Calculated properties

SevenNet-0 (machine-learned potential) gives WMoN2 (P-3m1) a bulk modulus B0 of 396 GPa.
MACE-MPA-0 (machine-learned potential) predicts that Mn2PtZn (P4mm, no. 99) (remark: not the ground state; doubtful: it relaxed to a cell whose proportions differ from the given one's by over 8%) has a bulk modulus B0 of 113 GPa.
MACE-MPA-0 (machine-learned potential) gives SnGeSi4 (P3m1) a bulk modulus B0 of 75 GPa.
PET-OMat-S (machine-learned potential) predicts that RuTiSi4 (R-3m, no. 166) has a bulk modulus B0 of 131 GPa.
r²SCAN+rVV10 predicts that Sr2ZrGeO6 (Amm2, no. 38) (remark: doubtful: the cell is unstable against strain in DFT) has a bulk modulus B0 of 127 GPa.
LDA predicts that Sn2S2SeTe (P3m1) has a bulk modulus B0 of 39 GPa.
PBE gives Ba2SnZrO6 (P4/mmm, no. 123) a bulk modulus B0 of 136 GPa.
PET-OMat-S (machine-learned potential) predicts that B2 AlRu (Pm-3m, no. 221) (lattice fixed to that of TiRu) has a bulk modulus B0 of 143 GPa. In experiments on unstrained AlRu (Pm-3m), the bulk modulus is 208 GPa (polycrystal, experimental column of Table 8).